Simulation summary

[DFT (r2SCAN)] AuCu6Zn in P4/mmm, in the NiCu6Zn lattice: calculated band gap = 0.0 eV
[DFT (LDA)] Na2SrGeI6 in R3 (remark: doubtful: it includes the strain energy of another functional's geometry): energy of formation = -1.4 eV/atom
[PET-OMat-S (machine-learned potential)] Sc4AsSe3 in Cmmm: bulk modulus = 77 GPa
[hybrid DFT (HSE06)] SrRhAs in P6_3/mmc: calculated band gap = 0.0 eV
[N12] ZrTiZn in I4mm: lowest optical phonon at the zone centre (negative if imaginary) = 164.7 cm⁻¹
[TM] CoPd7 in Fm-3m: volume = 14 Å³/atom
[rVV10] TaSe2 in R-3m, -1.5% uniaxial strain along [11-20]: volume = 23 Å³/atom; vs experiment: unstrained TaSe2 (P63/mmc): volume 21.58 Å³/atom (diffraction)
[DFT-PBEsol] La2S3 (lanthanum sulfide) in C2/m: volume = 31 Å³/atom; vs experiment: La2S3 (Pnma): volume 25.78 Å³/atom (diffraction)
[rev-vdW-DF2] SnZnTe2 in R3m (remark: without LO-TO splitting): top optical phonon = 196 cm-1
[SevenNet-l3i5 (machine-learned potential)] Zr3Rh2PdAl3 in P-62m (remark: without LO-TO splitting): top optical phonon = 300 cm-1
[DFT (r2SCAN)] YFeSi2 in C2/m: density of states within about 0.4 eV of the Fermi level = 0.645 states/eV per atom, highest zone-centre vibration of the computed cell = 403.2 cm⁻¹
[MACE-MPA-0+D3(BJ) (machine-learned potential)] ZnWO4 (zinc tungstate) in P2/c (remark: without LO-TO splitting): top optical phonon = 855 cm-1; vs experiment: highest zone-centre phonon 908 cm⁻¹ (wolframite, monoclinic, powder, 300 K, Raman scattering)
[DFT-PBEsol] Ca2ScNbO6 in Fm-3m: lowest optical phonon at the zone centre (negative if imaginary) = -230.4 cm⁻¹, mean electronic relative permittivity = 5.023, long-wavelength refractive index (mean over directions) = 2.241, birefringence (extraordinary less ordinary index) = 0.000
[DFT-PBEsol] SrPbHf2S6 in Imm2: volume = 23 Å³/atom
[MACE-MPA-0 (machine-learned potential)] YNaSTe in Cmmm: shear modulus (Hill average) = 27.91 GPa, Young's modulus (Hill average) = 69.65 GPa, highest zone-centre vibration of the computed cell = 264.9 cm⁻¹, Poisson's ratio (Hill average) = 0.248, longitudinal speed of sound in a polycrystal = 4.444 km/s, transverse speed of sound in a polycrystal = 2.573 km/s
[r2SCAN+D4] Li6PO5F in F-43m: calculated smallest direct gap = 6.177 eV
[DFT-PBEsol] Zr2InN in P6_3/mmc, (11-20) biaxial strain, ε = +1% (remark: without LO-TO splitting): top optical phonon = 529 cm-1
[hybrid DFT (HSE06)] BaPbMgO2Br2 in Cm: calculated smallest direct gap = 3.797 eV
[PET-OMAD-S (machine-learned potential)] AuGeAs in P3m1: energy of formation = 0.1 eV/atom
[DFT (r2SCAN)] BaSrPt2O6 in Amm2, in the BaCaPt2O6 lattice: mean distance to the nearest neighbour = 2.126 Å, mean distance from the Sr site to its 8 nearest neighbours = 2.539 Å
[DFT (LDA)] Ba2GaSbO6 in Fm-3m (remark: doubtful: it includes the strain energy of another functional's geometry): energy of formation = -2.6 eV/atom
[DFT-PBEsol] Zn5SSe3Te in R3m: volume = 23 Å³/atom
[DFT-PBEsol] Cd2HgS2Te in Imm2 (remark: without LO-TO splitting): top optical phonon = 262 cm-1
[GFN1-xTB (tight binding)] SiSn in Imm2, -4.5% uniaxial deformation along [001]: volume = 28 Å³/atom